Computed values

* Sc2InSb (R-3m): GGA-PBEsol atomic volume 24.7 Å^3/atom
* Li2AcBSe4 (#121): PET-OMat-S+D3(BJ) (machine-learned potential) E_f -1.16 eV/atom
* monoclinic Y2O3 (C2/m), +1.12% shear strain between [100] and [010]: GGA-PBEsol (remark: without LO-TO splitting) highest-frequency Γ mode without LO–TO splitting 604 1/cm; vs experiment: unstrained Y2O3 (Ia-3): highest zone-centre phonon 592 cm⁻¹ (powder, Raman)
* γ-Si3N4, uniaxially strained by +2.4% along [001], zero transverse strain: LAK E_strain 7.872 meV atom⁻¹, tension-positive uniaxial stress 12.55 GPa
* VNi2Al (#225): SevenNet-0 (machine-learned potential) atomic volume 12.1 Å^3/atom
* YSc2Rh3Ni3In3 (Imm2): HSE calculated bandgap 0.00 eV
* YScSe2O6F2 (#6): GGA-PBEsol static dielectric constant κ 10.7
* ordered Cd0.5Hg0.25Zn0.25Te (#160): LDA orientationally averaged effective hole mass (harmonic average) 0.082 m_e
* SrMgO2 (#166): GGA-PBEsol E_f -2.60 eV/atom
* TaRuAl (#189): r²SCAN ρ 11.03 g/cm^3, ⟨dNN⟩ 2.631 Å, lattice parameter along the a axis 7.266 Å, unit-cell parameter c 3.053 Å, ⟨d⟩ from the Ru site to its 11 NNs 2.744 Å
* ordered Cd0.5Hg0.5Se0.5Te0.5 (#6), -1.6% uniaxial strain parallel to [001]: N12 atomic volume 31.8 Å^3/atom
* WRu (#146): optB88-vdW calculated bandgap 0.00 eV; vs experiment: WRu (phase not stated): band gap 0 eV (a metal, no gap)
* NiAl2 (#65): LAK electronic density of states near the Fermi level (within about 0.2 eV) 0.363 states/eV per atom
* La4NiPt3Si4 (#5), 1.5 GPa: MACE-MPA-0 (machine-learned potential) atomic volume 21.7 Å^3/atom
* BeZnTe2 (#160), (0001) biaxial strain, ε = +1.2%: r²SCAN0 calculated bandgap 3.63 eV
* SrVF6 (#166), same cell size and shape as BaVF6: AM05+SOC maximum spin magnetic moment on a single atom 0.960 Bohr magnetons, largest single-atom μ_orb (magnitude) 0.094 Bohr magnetons
* AgMnInTe3 (#1), (100) biaxial strain, ε = -3%: r²SCANh magnetic moment 0.00 μ_B/atom
* VB2 (#166): GGA-PBEsol (remark: without LO-TO splitting) highest-frequency Γ mode without LO–TO splitting 1007 1/cm
* Ti3MoC2N2 (Cmmm): GGA-PBEsol electron-phonon resistivity at 300 K 27.4 μΩ·cm
* ordered ZrGe0.25Sn0.75 (#215): SCAN electronic density of states near the Fermi level (within about 0.2 eV) 0.340 states/eV per atom
* Ba2SeF2 (#139): GGA-PBEsol atomic volume 23.5 Å^3/atom
* Zr3GeO8 (#47): rigid-ion Morse (force field) atomic volume 12.0 Å^3/atom; vs experiment: Zr3GeO8 (I-42m): volume 10.91 Å³/atom (diffraction)
* Mg2GaBiO6 (#146): SevenNet-0 (machine-learned potential) lowest ω_opt(Γ) (< 0 if imaginary) 154.7 1/cm
* TaRhCu4 (F-43m): LDA electronic density of states near the Fermi level (within about 0.2 eV) 0.319 states/eV per atom